DFT results

[TM] trigonal Pd2SrRaO6 in P3m1: volume = 14.7 Å³ per atom
[BLYP] tetragonal Bi2ZnMgLi2 in P-4m2: bulk modulus = 27 GPa
[rVV10] trigonal Mo3TiS2Se6 in P3m1, -4.5% (0001) biaxial strain, out-of-plane dimension fixed: density of states within about 0.4 eV of the Fermi level = 0.256 states/eV per atom, energy relative to the unstrained cell = 56.45 meV/atom, mean in-plane stress, positive in tension = -10.28 GPa
[PET-OMAD-S (machine-learned potential)] monoclinic Sn2Pb2Se2TeS in Cm, uniaxial [010] strain of +1.6% (remark: without LO-TO splitting): top optical phonon = 165 cm⁻¹
[DFT-LDA] InGa2PAs2 in Cm: computed band gap = 0.39 eV
[HSE] Y2Ru4Ge2AsP in Amm2: volume = 16.9 Å³ per atom
[GGA-PBEsol] tetragonal PtCo in P4/nmm (remark: without LO-TO splitting): top optical phonon = 269 cm⁻¹
[HSE] VCr3Se3S3 in P1 (remark: not the ground state): net moment = 1.10 μB per atom
[HSE] trigonal Cd2Pb4Se5Te in P-3m1, +1.5% (0001) biaxial strain, out-of-plane dimension fixed: mean distance to the nearest neighbour = 3.042 Å, shortest distance from Te to its first shell of neighbours = 3.063 Å, longest distance from Te to its first shell of neighbours = 3.063 Å
[r²SCAN] monoclinic HfTlS2Cl in P21/m: lattice constant a = 8.423 Å, lattice constant b = 3.699 Å, lattice constant c = 8.864 Å, density = 6.012 g/cm³, mean distance to the nearest neighbour = 2.631 Å, β of the conventional cell = 105.2 °
[r²SCAN] Rb3YBr6 in R-3: energy of formation = -2.20 eV per atom
[PET-OMat-S (machine-learned potential)] monoclinic SnAg2Co3 in C2/m: volume = 15.2 Å³ per atom
[PET-MAD-S 1.6+D3(BJ) (machine-learned potential)] orthorhombic Sn3Rh3Zr3Li2Na in Imm2, at p = 3 GPa (remark: without LO-TO splitting): top optical phonon = 385 cm⁻¹
[HSE] orthorhombic In6NPSb4 in Pmm2: computed band gap = 0.00 eV
[HSE] orthorhombic CoLuC2 in Amm2, applied [001]–[010] shear of +2.25%: lowest optical phonon at the zone centre (negative if imaginary) = 164.1 cm⁻¹
[r2SCAN+D3(BJ)] monoclinic Zr2SSe2Te in Cm, uniaxial [010] strain of -1.5%: computed band gap = 0.00 eV
[DD-RSH-CAM] zinc-blende BeS in F-43m: computed band gap = 4.62 eV [observed: band gap 5.5 eV]
[HSE] triclinic Bi2CdZn3P2N8 in P1, with the lattice vectors of Zn3CdIn2P2N8: computed smallest direct gap = 2.543 eV
[r²SCAN] Sr4TiSnO8 in C2/m: mean electronic relative permittivity = 4.005, long-wavelength refractive index (mean over directions) = 2.001
[RPA@r2SCAN] tetragonal AlPdTa in I4mm: energy of formation = -0.55 eV per atom
[HSE] orthorhombic AlMo in Pmma: density of states within about 0.2 eV of the Fermi level = 0.461 states/eV per atom, mean Fermi velocity = 5.554 10⁵ m/s
[r²SCAN] rhombohedral Sn2Au in R-3m: volume = 25.3 Å³ per atom [observed: Sn2Au (Pbca): volume 23.72 Å³/atom (diffraction)]
[r²SCAN] trigonal AlIn5P4As2 in P3m1, (0001)-plane biaxial strain: +1.6%: computed band gap = 0.86 eV
[GW (G₀W₀@r2SCAN)] rhombohedral Ag2LaKI6 in R3: computed smallest direct gap = 3.780 eV